Compound & Space group & Case & Functional & Remark & Result & lab value \\
\hline
ZnSeF & C2, monoclinic & biaxial ε∥ = +0.8%, (001) plane & MACE-MPA-0+D3(BJ) (machine-learned potential) & - & cell volume per atom 20.3 A^3/atom & - \\
RhCo7 & Fm-3m & - & GGA-PBEsol & without LO-TO splitting & maximum zone-center phonon frequency (no LO-TO splitting) 265 cm^-1 & - \\
InGaAl2N3Sb & Pm, monoclinic & - & PET-MAD-S 1.6 (machine-learned potential) & - & E_form -0.48 eV per atom & - \\
InTaO4 & Cmmm, orthorhombic & - & r2SCAN+D3(BJ)-ATM & - & cell volume per atom 12.3 A^3/atom & InTaO4 (P2/c): volume 11.98 Å³/atom (diffraction) \\
Fr2SeS2 & Cmc21, orthorhombic & - & r²SCAN & - & computed band gap Eg 1.43 eV & - \\
SiSb2Se4 & R-3m, rhombohedral & - & HSE06 & - & computed min. direct gap 0.351 eV & - \\
YScGaN3 & P3m1 & - & GGA-PBEsol & - & K0 195 GPa & - \\
Cs2SeI4 & I4/mmm, tetragonal & (001) in-plane biaxial strain of +2.4%, no out-of-plane cell relaxation & HSE06 & - & wavenumber of the lowest-lying optical phonon at the Brillouin zone centre (negative if imaginary) 19.73 cm^-1 & - \\
CdZn4Se4Te & R3m, rhombohedral & (11-20) in-plane biaxial strain of +1.6%, no out-of-plane cell relaxation & HSE06 & - & computed band gap Eg 0.52 eV & - \\
BaPt2As2 & I4/mmm, tetragonal & - & SCAN+rVV10 & doubtful: it includes the strain energy of another functional's geometry & E_form -0.91 eV per atom & - \\
SiGeBi2Se6 & P31m, trigonal & - & r2SCAN+D3(BJ) & - & calculated density 5.943 g/cm^3; avg. NN distance rNN 2.447 angstrom; unit-cell parameter a 6.826 angstrom; c lattice constant 6.872 angstrom; mean bond length at the Si site for 4-fold coordination 2.290 angstrom; mean bond length at the Ge site for 4-fold coordination 2.369 angstrom & - \\
PtGe & Imm2, orthorhombic & with the lattice vectors of SnGe & GGA-PBEsol & - & computed band gap Eg 0.00 eV & unstrained PtGe (B31, Pnma): band gap 0 eV (a metal, no gap) \\